{"compound": "epsilon-tungsten semicarbide", "system": "point defect B_C (site 2 of 2), 1 of 9 replaced", "method": "DFT (PBE)", "density of states N(E) averaged over approximately E_F ± 0.4 eV [states/eV per atom]": 0.536}
{"compound": "bcc metallic lithium", "method": "SevenNet-0 (machine-learned potential)", "V/N [Å³/atom]": 20.1, "measured": "volume 21.05 Å³/atom (20 K, diffraction)"}
{"compound": "WTaO4 (tungsten tantalum oxide)", "space_group": "P-42_1m", "system": "point defect N_O (next to 2 Ta and 1 W), 1 of 16 replaced", "method": "DFT (PBE)", "density of states N(E) averaged over approximately E_F ± 0.4 eV [states/eV per atom]": 0.377}
{"compound": "SrFe2As2", "space_group": "I4/mmm", "system": "(101) surface, 7.5 Å film", "method": "DFT (PBEsol)", "remark": "doubtful", "work function φ [eV]": 3.52}
{"compound": "Na2AuSn", "space_group": "F-43m", "system": "neutral O interstitial, 32-atom cell", "method": "WC", "density of states N(E) averaged over approximately E_F ± 0.4 eV [states/eV per atom]": 0.330}
{"compound": "wurtzite indium(III) antimonide", "space_group": "P6_3mc", "system": "(10-10) facet, 16.1 Å slab", "method": "DFT (PBE)", "ionization energy [eV]": 4.52, "measured": "InSb (F-43m): ionisation energy 4.8 eV (photoemission threshold)"}
{"compound": "TiSn3S4TeSe3", "space_group": "Cm", "method": "TPSS", "density of states N(E) averaged over approximately E_F ± 0.4 eV [states/eV per atom]": 0.270}
{"compound": "Re3N", "space_group": "P-6m2", "system": "(11-20) surface, 7.0 Å film", "method": "r2SCAN meta-GGA", "surface energy per unit area [J m⁻²]": 3.92}
{"compound": "ordered Ga0.5Al0.5As", "space_group": "P3m1", "system": "(11-20) facet, 4.0 Å slab", "method": "PBE+D4", "remark": "doubtful: it includes the strain energy of another functional's geometry", "surface energy per unit area [J m⁻²]": 0.74}
{"compound": "HfSSe", "space_group": "Cm", "system": "neutral point defect V_Se (site 3 of 3), pure-element reservoirs, 27-atom supercell", "method": "PET-MAD-S 1.6 (machine-learned potential)", "remark": "doubtful: it includes the strain energy of another functional's geometry", "E_form [eV]": 3.09}
{"compound": "Ge5SiAsP5", "system": "neutral As-on-P antisite (site 3 of 5) in a sheet, 36-atom cell", "method": "r2SCAN meta-GGA", "remark": "doubtful", "electron affinity [eV]": 4.13}
{"compound": "IrNiSi2", "space_group": "Pmn21", "system": "(100) surface, 7.0 Å film", "method": "RPBE", "theoretical energy gap [eV]": 0.00}
{"compound": "WMoTe4", "space_group": "P-6m2", "system": "neutral Te vacancy (next to 3 W), 24-atom cell", "method": "rVV10", "average outward relaxation of the first-neighbor shell around the defect [Å]": -0.227, "maximum change in position of a host atom [Å]": 0.279}
{"compound": "HfVO4 (hafnium vanadium oxide)", "space_group": "Pmn2_1", "system": "point defect Bi_V, 1 of 4 replaced", "method": "r2SCAN meta-GGA", "remark": "doubtful", "substitution energy [eV]": 4.34}
{"compound": "In3Al2P3As2", "space_group": "R3m", "system": "(11-20) surface, 6.2 Å film", "method": "WC", "remark": "doubtful: it includes the strain energy of another functional's geometry", "surface energy per unit area [J m⁻²]": 0.76}
{"compound": "K2FCl", "space_group": "Pma2", "method": "DFT (PBE)", "CBM effective mass [m_0]": 0.53}
{"compound": "GeSi5C5Sn", "space_group": "Cm", "system": "neutral point defect V_Si (site 2 of 5), pure-element reservoirs, 36-atom supercell", "method": "PET-MAD-S 1.6 (machine-learned potential)", "E_form [eV]": 4.44}
{"compound": "Ba3ZrRu2O9 (barium zirconium ruthenium oxide)", "space_group": "P6_3/mmc", "system": "neutral point defect V_Ru, pure-element reservoirs, 30-atom supercell", "method": "MACE-MPA-0 (machine-learned potential)", "E_form [eV]": 3.43}
{"compound": "Cu2InAlO4 (copper indium aluminum oxide)", "space_group": "R-3m", "system": "neutral point defect Li_i, pure-element reservoirs, 32-atom supercell", "method": "SCAN", "remark": "doubtful: it includes the strain energy of another functional's geometry", "E_form [eV]": 0.39}
{"compound": "full-Heusler LiIrGa2", "system": "(110) facet, 8.5 Å slab", "method": "DFT (PBEsol)", "surface energy per unit area [J m⁻²]": 1.15}
{"compound": "Au2Cu2InSn", "space_group": "I4mm", "system": "(100) surface, 4.0 Å film", "method": "DFT (PBEsol)", "work function φ [eV]": 4.38}
{"compound": "BiSbSeTe2", "space_group": "P2/m", "method": "optB88-vdW", "remark": "doubtful: the gap is so narrow that the bands may be crossed or inverted", "theoretical energy gap [eV]": 0.11}
{"compound": "Ta3Ge4Si2", "space_group": "C222", "system": "(001) surface, 6.7 Å film", "method": "DFT (PBE)", "remark": "doubtful: it includes the strain energy of another functional's geometry", "surface energy per unit area [J m⁻²]": 1.74}
{"compound": "InAs", "system": "(10-10) film, about 8 Å thick", "method": "PW91", "theoretical direct gap E_g,dir [eV]": 0.767}